Computed values

Compound; Space group; Case; Functional; Result; lab value
Sc3TaN4; Pm-3m; neutral N vacancy; DFT-r2SCAN; change in net magnetic moment per vacancy 0.00 Bohr magnetons; -
InAl2As3 (indium aluminum arsenide); Cc, No. 9; -; DFT-r2SCAN; "mh* along the heaviest direction 0.75 m₀; VB1–VB2 splitting at the VBM 0.01 eV; minimum energy spacing between the highest and second-highest valence bands near the band edge 0.00 eV; abs(Ev↑ − Ev↓) 0.00 eV"; -
MnFe14Al; Cmmm; (110) surface; DFT-r2SCAN; E_surf 2.47 J/m^2; -
AsNa2S3; C2/m, No. 12; -; the study of doping limits (r2SCAN, against HSE06's band edges); "n-type pinning energy below the CBM 0.67 eV; p-type doping limit above the VBM 1.41 eV"; -
RuSeTe (100); P213, No. 198; -; r2SCAN+rVV10; E_surf 1.21 J/m^2; -
Zr3CoAs2 (zirconium cobalt arsenide); Pnma, No. 62; -; DFT-r2SCAN; "max. atomic moment 0.78 Bohr magnetons; spontaneous magnetization 0.00 T; Fermi-level spin polarization magnitude 0.00 %; E(lowest non-FM order) − E(FM) -8 meV per magnetic atom"; -
NSiTi2; P63/mmc, No. 194; -; DFT-r2SCAN; "shear modulus G 123 GPa; elastic modulus (E) 305 GPa"; -
HgBeTe2; I-42d; -; r2SCAN+rVV10; "D_calc 6.94 g/cm³; energy above the convex hull of competing phases 13 meV per atom; cohesive energy 2.69 eV per atom"; -
Dy2S2Te; Pnma, No. 62; -; DFT-r2SCAN; "D_calc 7.10 g/cm³; energy above the convex hull of competing phases 72 meV per atom"; -
Ti5Sn3 intermetallic; P63/mcm, No. 193; (10-12)-oriented surface; DFT (LDA); work function 4.43 eV; -
Cr3Al intermetallic; Pm-3n, No. 223; no spin; DFT-r2SCAN; "D_calc 6.40 g/cm³; cohesive energy 3.39 eV per atom; density of states at the Fermi energy 0.685 per eV per atom"; -
rock-salt GeSe; -; -; DFT-r2SCAN; volume per atom 22.2 Å3/atom; GeSe (Pnma): volume 22.91 Å³/atom (diffraction)